{"compound": "monoclinic elemental sulfur", "space_group": "C2/m, No. 12", "system": "at 4.5 gigapascals", "method": "LAK", "remark": "doubtful", "mean density of states in a window of roughly ±0.2 eV centred on E_F [states/eV per atom]": 0.123}
{"compound": "rhombohedral Ga4InP2Sb3", "space_group": "R3m, No. 160", "system": "(0001) plane strained biaxially by +1.5%, remaining dimensions unchanged", "method": "DFT-PBEsol", "mean density of states in a window of roughly ±0.2 eV centred on E_F [states/eV per atom]": 0.036, "E_strain [meV per atom]": 4.799, "average in-plane normal stress (+ tensile, − compressive) [GPa]": 2.007}
{"compound": "Mn3Co3Ga2N2", "space_group": "Pmmm", "system": "-3% biaxial strain in the (100) plane", "method": "DFT-PBEsol", "mean density of states in a window of roughly ±0.2 eV centred on E_F [states/eV per atom]": 0.781, "spin polarization P close to the Fermi level [%]": 1.67, "maximum local spin moment [Bohr magnetons]": 1.012, "E_strain [meV per atom]": 32.01, "average in-plane normal stress (+ tensile, − compressive) [GPa]": -18.23}
{"compound": "AuGa3", "space_group": "Pm-3n", "system": "at 5 GPa", "method": "r2SCAN+SOC", "remark": "doubtful", "mean density of states in a window of roughly ±0.2 eV centred on E_F [states/eV per atom]": 0.372}
{"compound": "rhombohedral Ni4Rh", "space_group": "R-3m, No. 166", "method": "DFT-PBEsol", "mean density of states in a window of roughly ±0.2 eV centred on E_F [states/eV per atom]": 1.583, "spin polarization P close to the Fermi level [%]": -61.56, "maximum local spin moment [Bohr magnetons]": 0.805}
{"compound": "WMnP2Br2", "space_group": "P-6m2", "method": "DFT-PBEsol", "mean density of states in a window of roughly ±0.2 eV centred on E_F [states/eV per atom]": 0.385, "spin polarization P close to the Fermi level [%]": -40.25, "maximum local spin moment [Bohr magnetons]": 4.227}
{"compound": "orthorhombic NiFeB", "space_group": "Ima2, No. 46", "system": "at 4 gigapascals", "method": "DFT-PBE", "mean density of states in a window of roughly ±0.2 eV centred on E_F [states/eV per atom]": 0.774, "spin polarization P close to the Fermi level [%]": -33.10, "maximum local spin moment [Bohr magnetons]": 1.843}
{"compound": "cubic metallic silver", "space_group": "Fm-3m, No. 225", "method": "optB86b-vdW", "mean density of states in a window of roughly ±0.2 eV centred on E_F [states/eV per atom]": 0.266, "avg. Fermi velocity v_F [10⁵ m/s]": 14.16, "Hill-averaged shear modulus G_H [GPa]": 32.08, "VRH Young's modulus [GPa]": 87.53, "elastic stiffness c11 [GPa]": 130.0, "elastic stiffness c12 [GPa]": 96.19, "experiment": "shear modulus 27 GPa, Young's modulus 76 GPa (fcc), C11 124 GPa (single crystal, 300 K), C12 92 GPa (cubic, 298 K)"}
{"compound": "LiO8", "space_group": "C2/m", "system": "+1% biaxial strain in the (001) plane", "method": "DFT (LDA)", "mean density of states in a window of roughly ±0.2 eV centred on E_F [states/eV per atom]": 0.369}
{"compound": "tetragonal MnLaPS", "space_group": "P4/nmm, No. 129", "system": "at 8 gigapascals", "method": "DFT (LDA)", "mean density of states in a window of roughly ±0.2 eV centred on E_F [states/eV per atom]": 0.637, "spin polarization P close to the Fermi level [%]": -4.57, "maximum local spin moment [Bohr magnetons]": 1.377}
{"compound": "cubic CrV3", "space_group": "Fm-3m, No. 225", "method": "DFT-PBEsol", "mean density of states in a window of roughly ±0.2 eV centred on E_F [states/eV per atom]": 1.388, "avg. Fermi velocity v_F [10⁵ m/s]": 4.065}
{"compound": "cubic Co3W", "space_group": "Pm-3m, No. 221", "method": "DFT-PBEsol", "mean density of states in a window of roughly ±0.2 eV centred on E_F [states/eV per atom]": 0.768, "avg. Fermi velocity v_F [10⁵ m/s]": 2.308, "spin polarization P close to the Fermi level [%]": -8.20, "maximum local spin moment [Bohr magnetons]": 0.228}
{"compound": "A15 trichromium silicide", "method": "DFT-PBEsol", "mean density of states in a window of roughly ±0.2 eV centred on E_F [states/eV per atom]": 0.666}
{"compound": "cubic In4P3N", "space_group": "P-43m, No. 215", "method": "DFT-PBEsol", "remark": "doubtful", "mean density of states in a window of roughly ±0.2 eV centred on E_F [states/eV per atom]": 0.035}
{"compound": "rock-salt hafnium(III) nitride", "method": "DFT-PBE", "mean density of states in a window of roughly ±0.2 eV centred on E_F [states/eV per atom]": 0.313, "avg. Fermi velocity v_F [10⁵ m/s]": 10.66}
{"compound": "rhombohedral Mo2PSe2", "space_group": "R-3m, No. 166", "system": "fixed Mo2PTe2 cell", "method": "PBE+D3(BJ)", "mean density of states in a window of roughly ±0.2 eV centred on E_F [states/eV per atom]": 0.805, "spin polarization P close to the Fermi level [%]": 38.63, "maximum local spin moment [Bohr magnetons]": 0.254}
{"compound": "tetragonal HfTiCN", "space_group": "P4/mmm, No. 123", "system": "-2.4% isotropic strain within the (100) plane", "method": "DFT-PBEsol", "mean density of states in a window of roughly ±0.2 eV centred on E_F [states/eV per atom]": 0.289, "avg. Fermi velocity v_F [10⁵ m/s]": 6.751, "E_strain [meV per atom]": 25.31, "average in-plane normal stress (+ tensile, − compressive) [GPa]": -16.11}
{"compound": "1T-nickel ditelluride", "space_group": "P-3m1, No. 164", "method": "DFT-PBE", "mean density of states in a window of roughly ±0.2 eV centred on E_F [states/eV per atom]": 0.559, "avg. Fermi velocity v_F [10⁵ m/s]": 5.682}
{"compound": "rhombohedral SnPbPSb", "space_group": "R3m, No. 160", "method": "DFT-PBEsol", "mean density of states in a window of roughly ±0.2 eV centred on E_F [states/eV per atom]": 0.421, "avg. Fermi velocity v_F [10⁵ m/s]": 7.126}
{"compound": "B2 RuTi", "method": "DFT-PBEsol", "mean density of states in a window of roughly ±0.2 eV centred on E_F [states/eV per atom]": 0.265, "Hill-averaged shear modulus G_H [GPa]": 119.5, "VRH Young's modulus [GPa]": 307.1, "elastic stiffness c11 [GPa]": 456.0, "elastic stiffness c12 [GPa]": 129.0, "elastic stiffness c44 [GPa]": 96.67}
{"compound": "tetragonal NiFe2Ru", "space_group": "P4/mmm, No. 123", "method": "DFT-r2SCAN", "mean density of states in a window of roughly ±0.2 eV centred on E_F [states/eV per atom]": 1.217, "avg. Fermi velocity v_F [10⁵ m/s]": 2.133, "spin polarization P close to the Fermi level [%]": -24.54, "maximum local spin moment [Bohr magnetons]": 3.021}
{"compound": "cubic tantalum monoboride", "space_group": "Fm-3m, No. 225", "system": "fixed TaC cell", "method": "optB88-vdW", "mean density of states in a window of roughly ±0.2 eV centred on E_F [states/eV per atom]": 0.172, "avg. Fermi velocity v_F [10⁵ m/s]": 6.547}
{"compound": "tetragonal TaTiPb2O6", "space_group": "P4/mmm, No. 123", "method": "TPSS", "mean density of states in a window of roughly ±0.2 eV centred on E_F [states/eV per atom]": 0.288, "spin polarization P close to the Fermi level [%]": 24.93}
{"compound": "monoclinic Dy2KRbS4", "space_group": "C2/m, No. 12", "system": "-2% isotropic strain within the (001) plane", "method": "DFT-PBE", "mean density of states in a window of roughly ±0.2 eV centred on E_F [states/eV per atom]": 1.200, "spin polarization P close to the Fermi level [%]": -100, "maximum local spin moment [Bohr magnetons]": 4.814, "E_strain [meV per atom]": 6.242, "average in-plane normal stress (+ tensile, − compressive) [GPa]": -1.919}